Computed values

1. Ti2TaNbCu2Ru2 (Pmmm, #47), superlattice with a 1 + 1 repeat: WC mean density of states in a window of roughly ±0.4 eV centred on EF 0.781 states/eV per atom
2. Cd2TeSe (P4/mmm, #123), superlattice with a 3 + 3 repeat: PW91 (remark: doubtful) mean density of states in a window of roughly ±0.4 eV centred on EF 0.268 states/eV per atom
3. CoNiAgCuSn4 (P2/m, #10), superlattice with a 1 + 1 repeat: PBEsol mean density of states in a window of roughly ±0.4 eV centred on EF 0.525 states/eV per atom
4. HfGeSi (F222, #22): WC mean density of states in a window of roughly ±0.4 eV centred on EF 0.324 states/eV per atom
5. MnP-type PdGe (Pnma): PBE mean density of states in a window of roughly ±0.4 eV centred on EF 0.290 states/eV per atom
6. Pd2Ni2SeSTe2 (P3m1, #156), superlattice with a 2 + 2 repeat: PBEsol mean density of states in a window of roughly ±0.4 eV centred on EF 0.598 states/eV per atom
7. CaBi2 (Cmcm): PBE mean density of states in a window of roughly ±0.4 eV centred on EF 0.383 states/eV per atom
8. TaMoS4 (Cm, #8): r2SCAN mean density of states in a window of roughly ±0.4 eV centred on EF 0.433 states/eV per atom
9. HfZrCN (P3m1, #156): PBE mean density of states in a window of roughly ±0.4 eV centred on EF 0.321 states/eV per atom
10. CaZrIr4 (F-43m), 1 + 1 superlattice: PBE mean density of states in a window of roughly ±0.4 eV centred on EF 0.681 states/eV per atom
11. fcc rhodium: PBEsol mean density of states in a window of roughly ±0.4 eV centred on EF 1.342 states/eV per atom, directionally averaged bare plasma frequency 10.22 eV, orientationally averaged ρλ figure of merit 3.222 10⁻¹⁶ Ω m²; vs expt.: plasma energy = 4.16 eV (from infrared Drude fit, optical); Rh (Fm-3m): product of resistivity and mean free path = 4.5 10⁻¹⁶ Ω m² (film, by Fuchs' model, Fuchs-Sondheimer fit of resistivity against thickness)
12. MoReS2TeSe (Pm, #6), superlattice with a 1 + 1 repeat: r2SCAN mean density of states in a window of roughly ±0.4 eV centred on EF 0.405 states/eV per atom
13. Ni4GaGeAl2 (P4/mmm), 1 + 1 superlattice: WC mean density of states in a window of roughly ±0.4 eV centred on EF 0.394 states/eV per atom
14. MnCoNi (I4mm): r2SCAN+rVV10 (remark: doubtful) mean density of states in a window of roughly ±0.4 eV centred on EF 1.383 states/eV per atom
15. TaVNb2C2N2 (Pm, #6), superlattice with a 1 + 1 repeat: PBEsol mean density of states in a window of roughly ±0.4 eV centred on EF 0.560 states/eV per atom
16. Nb2TiCN2 (Pm, #6): AM05 mean density of states in a window of roughly ±0.4 eV centred on EF 0.462 states/eV per atom
17. NbMoSe2S2 (P3m1, #156), superlattice with a 4 + 4 repeat: LDA (remark: doubtful) mean density of states in a window of roughly ±0.4 eV centred on EF 0.401 states/eV per atom
18. CoNiGeSi (Pm), 2 + 2 superlattice: PBE mean density of states in a window of roughly ±0.4 eV centred on EF 0.460 states/eV per atom
19. ZrTiN2 (C2/m, #12): LDA mean density of states in a window of roughly ±0.4 eV centred on EF 0.382 states/eV per atom
20. HfZrS2SeTe (Pm, #6), superlattice with a 2 + 2 repeat: r2SCAN mean density of states in a window of roughly ±0.4 eV centred on EF 0.165 states/eV per atom
21. Nb2S2TeSe (R3m, #160), superlattice with a 1 + 1 repeat: PBE mean density of states in a window of roughly ±0.4 eV centred on EF 0.749 states/eV per atom
22. Pb2CSn (P6_3mc, #186): LDA mean density of states in a window of roughly ±0.4 eV centred on EF 0.516 states/eV per atom
23. CsCl-type LiAg: LDA mean density of states in a window of roughly ±0.4 eV centred on EF 0.297 states/eV per atom
24. AgPd (P3m1, #156), superlattice with a 4 + 4 repeat: SCAN (remark: doubtful) mean density of states in a window of roughly ±0.4 eV centred on EF 0.844 states/eV per atom
25. TiNbCuRuAl4 (P-4m2), 2 + 2 superlattice: PBE mean density of states in a window of roughly ±0.4 eV centred on EF 0.647 states/eV per atom
26. Ni6GaGe (P4/mmm, #123), superlattice with a 2 + 2 repeat: r2SCAN+rVV10 (remark: doubtful) mean density of states in a window of roughly ±0.4 eV centred on EF 0.767 states/eV per atom
27. HfTiSi2 (P21/c), 2 + 2 superlattice: rev-vdW-DF2 mean density of states in a window of roughly ±0.4 eV centred on EF 0.363 states/eV per atom
28. CoNiAsP (P-3m1, #164), superlattice with a 4 + 4 repeat: PBE mean density of states in a window of roughly ±0.4 eV centred on EF 0.621 states/eV per atom
29. Zr2TaNbN4 (Cm, #8), superlattice with a 1 + 1 repeat: WC mean density of states in a window of roughly ±0.4 eV centred on EF 0.350 states/eV per atom
30. TiCoSi (Pnma, #62): WC mean density of states in a window of roughly ±0.4 eV centred on EF 0.762 states/eV per atom
31. simple hexagonal tin: r2SCAN mean density of states in a window of roughly ±0.4 eV centred on EF 0.466 states/eV per atom
32. Pd2Cu2InSnBi2 (P3m1, #156), superlattice with a 2 + 2 repeat: PBEsol mean density of states in a window of roughly ±0.4 eV centred on EF 0.381 states/eV per atom